Calculated properties

FePtNi2 (space group #123) / HSE06 hybrid DFT / volume per atom: 12.6 A^3/atom
stannite Cu2HgSiTe4 (space group I-42m), +3% biaxial strain in the (110) plane / PET-MAD-S 1.6+D3(BJ) (machine-learned potential) / volume per atom: 28.6 A^3/atom
LiVCoAl (space group #216), -1.2% biaxial strain parallel to (001) / vdW-DF-cx / volume per atom: 11.6 A^3/atom
InGa5N6 (space group #156) / r2SCAN meta-GGA / volume per atom: 12.0 A^3/atom
zincite (ZnO), -1% biaxial strain parallel to (10-10) / DFT (PBEsol) / volume per atom: 11.7 A^3/atom [expt.: unstrained ZnO (P63mc): volume 11.90 Å³/atom (293 K, diffraction)]
Zr4ZnInN2 (space group #187) / r²SCAN+rVV10+SOC / volume per atom: 16.7 A^3/atom
RbNa2CuO2 (space group #139) / DFT (PBEsol) / volume per atom: 16.8 A^3/atom
Zn3SnSeTe3 (space group #123) / DFT (PBEsol) / volume per atom: 24.0 A^3/atom
Ba6MgZnS8 (space group #155) / r²SCAN+rVV10 / volume per atom: 29.2 A^3/atom
KLiCdO2 (space group P3m1) / PET-MAD-S 1.6 (machine-learned potential) / volume per atom: 14.5 A^3/atom
ScIn2AlN4 (space group #38) / PET-MAD-S 1.6 (machine-learned potential) / volume per atom: 13.9 A^3/atom
K3Sc3SeS2Te3 (space group #8) / r2SCAN meta-GGA / volume per atom: 28.0 A^3/atom